Calculated properties

formula & space group & expt. & functional & result \\
\hline
MgMnIn$_{4}$S$_{8}$ & R3m, rhombohedral & - & HSE06 & high-frequency dielectric constant ε$_{∞}$ 6.06; real part of the refractive index 2.46; n$_{max}$ − n$_{min}$ 0.044; below-bandgap Fresnel reflectance 0.178; electronic dipole polarizability 46.9 Å³ per formula unit \\
Sr$_{3}$Ge$_{2}$O$_{7}$ & I4/mmm, tetragonal & - & r²SCAN & high-frequency dielectric constant ε$_{∞}$ 3.92; ε$_{0}$ − ε$_{∞}$ 12.9; real part of the refractive index 1.98; n$_{max}$ − n$_{min}$ 0.010; below-bandgap Fresnel reflectance 0.108; electronic dipole polarizability 17.2 Å³ per formula unit \\
Sr2InOsO6 & P21/c & - & r2SCAN and HSE06 & high-frequency dielectric constant ε$_{∞}$ 4.59; ε$_{0}$ − ε$_{∞}$ 12.7; real part of the refractive index 2.14; n$_{max}$ − n$_{min}$ 0.010; below-bandgap Fresnel reflectance 0.132; electronic dipole polarizability 17.1 Å³ per formula unit \\
bridgmanite (magnesium metasilicate) & Pnma, orthorhombic & refractive index 1.724 (orthorhombic perovskite, single crystal, at 589 nm, middle principal value); MgSiO3 (Pbca): electronic permittivity 2.69 (along b, 60 K, polarised infrared reflectance); MgSiO3 (enstatite, Pbca): size of the birefringence 0.009 (single crystal, at 589 nm, natural mineral, gamma minus alpha) & HSE06 & high-frequency dielectric constant ε$_{∞}$ 3.16; real part of the refractive index 1.78; n$_{max}$ − n$_{min}$ 0.005; below-bandgap Fresnel reflectance 0.079; electronic dipole polarizability 4.07 Å³ per formula unit \\
diopside-type CaMgGe$_{2}$O$_{6}$ & - & - & r²SCAN & high-frequency dielectric constant ε$_{∞}$ 3.20; ε$_{0}$ − ε$_{∞}$ 5.75; real part of the refractive index 1.79; n$_{max}$ − n$_{min}$ 0.039; below-bandgap Fresnel reflectance 0.080; electronic dipole polarizability 12.0 Å³ per formula unit \\
K$_{2}$NaCo(CN)$_{6}$ & P2$_{1}$/c, monoclinic & - & r²SCAN & high-frequency dielectric constant ε$_{∞}$ 2.47; ε$_{0}$ − ε$_{∞}$ 2.91; real part of the refractive index 1.57; n$_{max}$ − n$_{min}$ 0.017; below-bandgap Fresnel reflectance 0.050; electronic dipole polarizability 21.1 Å³ per formula unit \\
Sr$_{3}$Al$_{3}$TaSi$_{2}$O$_{14}$ & P321, trigonal & - & HSE06 & high-frequency dielectric constant ε$_{∞}$ 2.94; real part of the refractive index 1.71; n$_{max}$ − n$_{min}$ 0.023; below-bandgap Fresnel reflectance 0.069; electronic dipole polarizability 27.6 Å³ per formula unit \\
CsVCl3 & P63/mmc & - & r2SCAN+U+rVV10 and HSE06 & high-frequency dielectric constant ε$_{∞}$ 2.99; ε$_{0}$ − ε$_{∞}$ 2.65; real part of the refractive index 1.73; n$_{max}$ − n$_{min}$ 0.104; below-bandgap Fresnel reflectance 0.071; electronic dipole polarizability 12.8 Å³ per formula unit \\